When ScBiO4 (Cmmm) (+1% biaxial strain in the (010) plane, other dimensions held) is calculated with evGW0@r2SCAN, the calculated direct band gap is 1.835 eV and the median ħω of optical transitions is 8.026 eV.
We ran B3PW91 on monoclinic ordered Zr₂FePtSb₀.₅As₁.₅ (C2) and found that its calculated bandgap energy is 1.95 eV.
We ran SevenNet-l3i5 (machine-learned potential) on trigonal ordered Hg₀.₃₇₅Mg₀.₆₂₅S₀.₈₇₅Se₀.₁₂₅ (P3m1) ((0001) in-plane biaxial strain of -1%) and found that its V/N is 24.8 Å³ per atom.
When tetragonal Sc₅IrGa₂ (I4/mmm) (lattice parameters set to Ti₅IrGa₂ values) is calculated with MACE-MPA-0 (machine-learned potential), the elastic stiffness coefficient c44 is 58.01 GPa, the Hill-averaged Poisson ratio is 0.400, the polycrystalline longitudinal elastic wave velocity vl is 5.646 km/s, the transverse elastic wave velocity in the polycrystal is 2.301 km/s and the Debye characteristic temperature from elastic data is 308.7 K.
We ran DFT-LDA on monoclinic ordered Sn₀.₂₅Ge₀.₇₅Se₀.₅Te₀.₅ (Pm) (remark: doubtful: it includes the strain energy of another functional's geometry) and found that its heat of formation is -0.16 eV atom⁻¹.
We ran r2SCAN meta-GGA on rhombohedral Y₃Hg₂Al₇ (R-3m) and found that its ρ is 5.901 g/cm³, its average nearest-neighbour interatomic distance is 2.835 Å, its lattice parameter along the a axis is 5.606 Å, its lattice constant c is 26.57 Å and its mean Hg-site bond distance (CN = 6) is 2.809 Å.
We ran SevenNet-l3i5+D3(BJ) (machine-learned potential) on Ti2Sn3S2Se8 (P3m1) and found that its heat of formation is -0.68 eV atom⁻¹.
When trigonal CoAu₂CuIn (P3m1) is calculated with MACE-MPA-0 (machine-learned potential), the K0 is 96 GPa.
When MnCoC2 (Pm) is calculated with GGA-PBEsol, the heat of formation is 0.42 eV atom⁻¹.
When hexagonal rhenium trioxide (P6/mmm) is calculated with WC, the average DOS within approximately ±0.2 eV of the Fermi level is 0.195 states/eV per atom and the mean carrier speed at the Fermi energy is 7.495 10⁵ m/s.
When orthorhombic BaCa₂Sn (Cmcm) ((001) in-plane biaxial strain of -0.8%) is calculated with r2SCAN meta-GGA, the lattice parameter along the a axis is 5.128 Å, the lattice parameter b is 13.47 Å, the lattice constant c is 9.215 Å, the ρ is 3.507 g/cm³, the average nearest-neighbour interatomic distance is 3.392 Å and the shortest Ca nearest-neighbour distance is 3.263 Å.
When monoclinic SbGa₃Se₄Te₂ (Cm) (+1.6% uniaxial deformation along [100]) is calculated with HSE06 hybrid DFT, the calculated direct band gap is 1.836 eV.
When tetragonal AgAl₃Bi₂Se₂ (P-4m2) (at 2 gigapascals) is calculated with sX-LDA (remark: doubtful: the gap is so narrow that the bands may be crossed or inverted), the calculated direct band gap is 0.139 eV.
When tetragonal ordered ZnSe₀.₂Te₀.₈ (I-4m2) is calculated with vdW-DF2, the heat of formation is -0.53 eV atom⁻¹.
We ran LAK on Cr4Sn (I4/m) and found that its average DOS within approximately ±0.2 eV of the Fermi level is 0.471 states/eV per atom.
We ran DD-r2SCANH on tetragonal lanthanum niobate (I4₁/amd) and found that its calculated bandgap energy is 6.81 eV. In the lab, LaNbO4 (monoclinic fergusonite, C2/c) shows a band gap of 4.35 eV (powder, UV-vis diffuse reflectance).
We ran r2SCAN+D3(BJ)-ATM on triclinic ordered RbTe₀.₅Se₀.₅S₂ (P1) (-2.4% uniaxial deformation along [001]) and found that its E_strain is 0.973 meV/atom and its tension-positive uniaxial stress is -0.423 GPa.
We ran GGA-PBEsol on tetragonal Ni₄Pt₄Cu (I4/mmm) ((110)-plane biaxial strain: +3%, cell clamped out of plane) and found that its magnetic moment is 0.44 μ_B/atom.
When orthorhombic PbSnMgTe₃ (Imm2) is calculated with vdW-DF2, the calculated direct band gap is 1.140 eV.
We ran AK13 on chalcopyrite magnesium germanium arsenide (at 0.5 gigapascals) and found that its calculated bandgap energy is 1.78 eV.
When FeTe (I4/m) is calculated with GGA-PBEsol, the average DOS within approximately ±0.2 eV of the Fermi level is 1.174 states/eV per atom, the spin polarisation of the electronic states near the Fermi level is -54.98 % and the highest spin magnetic moment among all atomic sites is 1.794 μ_B. As measured, FeTe (P4/nmm) has an ordered moment of 2 μB (for Fe, approximate value, slight excess Fe, neutron diffraction).
We ran r2SCAN meta-GGA on InB2P2Sb (P3m1) and found that its ρ is 4.841 g/cm³, its average nearest-neighbour interatomic distance is 2.170 Å, its lattice parameter along the a axis is 3.691 Å, its lattice constant c is 9.308 Å and its mean In-site bond distance (CN = 4) is 2.461 Å.
When C10H16O5 (P1) (at 0.5 GPa) is calculated with PET-OMAD-S+D3(BJ) (machine-learned potential), the lowest zone-center optical phonon frequency (negative if imaginary) is 61.34 cm⁻¹.
We ran GGA-PBEsol on monoclinic W₃Mo₂Ru₃ (Pm) (at 20 gigapascals) and found that its V/N is 14.0 Å³ per atom.
We ran HSE06 hybrid DFT on CsKCu2C4 (P4/mmm) and found that its calculated bandgap energy is 3.06 eV.
We ran vdW-DF3-opt2 on Ca3ZnO4 (Amm2) and found that its electron effective mass is 0.40 m0.
When FeCo2Pt4Ni (P2/m) (+1% biaxial strain in the (100) plane) is calculated with GGA-PBEsol, the lattice parameter along the a axis is 4.491 Å, the lattice parameter b is 2.698 Å, the lattice constant c is 8.890 Å, the ρ is 15.98 g/cm³, the average nearest-neighbour interatomic distance is 2.618 Å and the shortest Ni nearest-neighbour distance is 2.620 Å.
We ran MS-B86bl on tetragonal PdCuAsO (P4/nmm) ((001) in-plane biaxial strain of +0.75%) and found that its average DOS within approximately ±0.2 eV of the Fermi level is 0.538 states/eV per atom.
We ran SevenNet-l3i5 (machine-learned potential) on RbCu4Bi3 (P4/mmm) (remark: without LO-TO splitting) and found that its highest Γ-point phonon frequency is 139 cm⁻¹.
When Cr7Ir (P4/mmm) is calculated with GGA-PBEsol (remark: doubtful), the ρ is 9.902 g/cm³, the average nearest-neighbour interatomic distance is 2.448 Å, the lattice parameter along the a axis is 4.014 Å, the lattice constant c is 5.790 Å and the d_avg (Cr site to first-shell neighbours) is 2.570 Å.
We ran r2SCAN meta-GGA on monoclinic ordered Ba₀.₅Ca₀.₅IrO₄ (C2) and found that its heat of formation is -1.55 eV atom⁻¹.
We ran rVV10 on orthorhombic C₆H₃I₃ (P2₁2₁2₁) (at 3 gigapascals) (remark: doubtful: two programs disagree under rVV10) and found that its electron effective mass is 1.23 m0.